First-principles data

According to PBEsol, ε-Bi2O3 in Pccn (-1% biaxial strain in the (100) plane) has a calculated band gap of 2.20 eV. Experiment gives Bi2O3 (phase not stated) a band gap of 2.8 eV (n-type).
At the PBE level, beta-K2CO3 in C2/c (+1.5% uniaxial strain along [010], other dimensions held) shows an E(ε) − E(0) of 0.653 meV/atom and a uniaxial stress (tension positive) of 1.003 GPa.
At the HSE06 level, a sheet of P2O3 shows an ionization potential (IP) of 7.20 eV.
According to WC, CaBi₂SnO₆ in R3̄ has a calculated band gap of 2.77 eV.
According to rev-vdW-DF2, Ca₂N in R3̄m (remark: doubtful: it includes the strain energy of another functional's geometry) has a ΔE_f of -0.90 eV/atom.
According to PBEsol, Na₂In₂GeS₆ in Cc (-1.6% uniaxial strain along [001]) has a mean atomic volume of 25.0 Å3/atom. As measured, unstrained Na2In2GeS6 (Cc) has a volume of 25.07 Å³/atom (293 K, diffraction).
At the PBEsol level, AlBNP in P3m1 (-2% biaxial strain in the (0001) plane) shows a lowest optical-branch frequency at the BZ center (negative for an imaginary mode) of 179.6 1/cm.
According to PET-OMat-S (machine-learned potential), orthorhombic BaCl2 in Pnma (+1.5% biaxial strain in the (100) plane) has a mean atomic volume of 31.3 Å3/atom. Experiment gives unstrained BaCl2 (Pnma) a volume of 29.24 Å³/atom (diffraction).